Simulation summary

formula  symmetry  system  method  remark  result  measured
Co2PtNi2  R-3m  +1.6% biaxial strain in the (0001) plane  DFT-PBEsol  doubtful  energy relative to the unstrained cell 9.016 meV/atom  -
ZrAlCN  #123  (001) biaxial strain, ε = +0.75%  PET-OMAD-S (machine-learned potential)  -  energy relative to the unstrained cell 2.090 meV/atom; mean in-plane stress, positive in tension 3.933 GPa  -
Ru2FeSn  Fm-3m  -  DFT-PBE  -  volume 15.4 Å³ per atom  volume = 14.91 Å³/atom (diffraction)
B2 AgSc  -  -  DFT (LDA)  -  elastic constant C44 51.17 GPa; Poisson's ratio (Hill average) 0.354; longitudinal speed of sound in a polycrystal 4.637 km/s; transverse speed of sound in a polycrystal 2.202 km/s; elastic Debye temperature 278.0 K  -
Ti5Si3C  #193  (0001) biaxial strain, ε = +0.5%  DFT-PBEsol  -  density of states within about 0.4 eV of the Fermi level 0.573 states/eV per atom; energy relative to the unstrained cell 0.732 meV/atom; mean in-plane stress, positive in tension 1.958 GPa  -
Sn2Ag2Au  #41  -  DFT-PBE  -  density of states within about 0.2 eV of the Fermi level 0.292 states/eV per atom  -
In2CO  #156  -  HSEsol  -  calculated band gap 0.00 eV  -
β-Sb2Te3  -  at p = 2 GPa  DFT (LDA)  -  volume 29.5 Å³ per atom  Sb2Te3 (R-3m) at ambient pressure: volume = 31.24 Å³/atom (diffraction)
Nb2CP  #156  -  DFT-PBE  -  density of states within about 0.2 eV of the Fermi level 0.625 states/eV per atom; mean Fermi velocity 3.681 10⁵ m/s; Drude plasma energy (mean over directions) 4.059 eV; Drude plasma energy (in the basal plane) 2.975 eV; Drude plasma energy (along c) 5.632 eV; resistivity times mean free path, ρλ (mean over directions) 12.37 10⁻¹⁶ Ω m²  -
ordered Mg0.4Zn0.6O  #44  (001) biaxial strain, ε = -1.5%  DFT-PBEsol  doubtful  hole mass (harmonic mean over directions) 0.769 m_e  -
In5P3As2  R3m  -  GFN1-xTB (tight binding)  -  lowest optical phonon at the zone centre (negative if imaginary) 23.96 cm⁻¹  -
ZnGeCl6  -  2D sheet  PBE0@PBE  -  calculated band gap 4.67 eV  -
Cu7InO4  #12  (001) biaxial strain, ε = -3%  MACE-MPA-0 (machine-learned potential)  without LO-TO splitting  highest zone-center phonon 638 cm⁻¹  -
ordered Mg0.5Zn0.5S0.25Te0.75  #25  -  DFT-PBEsol  -  volume 27.9 Å³ per atom  -
Ni2SrGe2  #139  at p = 3 GPa  DFT-PBE  -  calculated band gap 0.00 eV  Ni2SrGe2 (ThCr2Si2 type, I4/mmm) at ambient pressure: band gap = 0 eV (a metal, no gap)
ScBiO3  #160  -  DFT-PBEsol  -  formation energy -2.38 eV per atom  -
AsAlN2  P3m1  on the lattice of InAlN2  DFT-PBEsol  -  density of states within about 0.2 eV of the Fermi level 0.250 states/eV per atom  -
HgAl2S4  Fd-3m  -  DFT-PBEsol  -  volume 19.4 Å³ per atom  HgAl2S4 (I-4): volume = 22.07 Å³/atom (diffraction)
ordered GeS0.5Te0.5  #123  at p = 3 GPa  rVV10  -  volume 23.9 Å³ per atom  -
SnCdCu2O4  #164  +3.6% biaxial (0001) strain at constant perpendicular cell length  DFT-PBEsol  doubtful  magnetic moment 0.08 μB per atom  -
Zr2HfSiO8  #8  fixed HfZr2TiO8 cell  WC  -  electron effective mass 0.93 electron masses  -
bromellite (BeO)  -  +3.6% biaxial (0001) strain at constant perpendicular cell length  DFT (LDA)  -  calculated smallest direct gap 6.508 eV  unstrained BeO (P63mc): band gap = 10.6 eV
MnNa2F4  #139  -  DFT-PBE  doubtful: it includes the strain energy of another functional's geometry  formation energy -2.45 eV per atom  -
CdLaYO4  I4mm  -  DFT (LDA)  -  calculated band gap 0.63 eV  -
Be4CdS5  #160  -  PET-MAD-S 1.6 (machine-learned potential)  -  bulk modulus 83 GPa  -
Lu2YLaO6  #123  -  DFT-PBEsol  -  formation energy -3.02 eV per atom  -
ordered Sn0.25Si0.25Ge0.5  #160  (0001) biaxial strain, ε = +3%  GFN1-xTB (tight binding)  -  volume 26.4 Å³ per atom  -
K2Ge2Se5  #11  +4.5% shear, axes [001] and [010]  PET-OMat-S (machine-learned potential)  doubtful  energy relative to the unstrained cell 0.607 meV/atom; shear stress 0.142 GPa  -
Au3AgCu4Sn4  Amm2  -  SevenNet-l3i5 (machine-learned potential)  -  shear modulus (Hill average) 17.02 GPa; Young's modulus (Hill average) 47.94 GPa; Poisson's ratio (Hill average) 0.408; longitudinal speed of sound in a polycrystal 3.228 km/s; transverse speed of sound in a polycrystal 1.274 km/s; elastic Debye temperature 161.5 K  -
C15 TiCo2  Fd-3m  -  DFT-PBEsol  without LO-TO splitting  highest zone-center phonon 393 cm⁻¹  -
HfSrP2  #166  at p = 1 GPa  DFT-PBEsol  -  lowest optical phonon at the zone centre (negative if imaginary) 110.5 cm⁻¹  -
hexagonal Co2Ge  P63/mmc  at 8 GPa  DFT-PBE  -  change in volume -3.561 %  -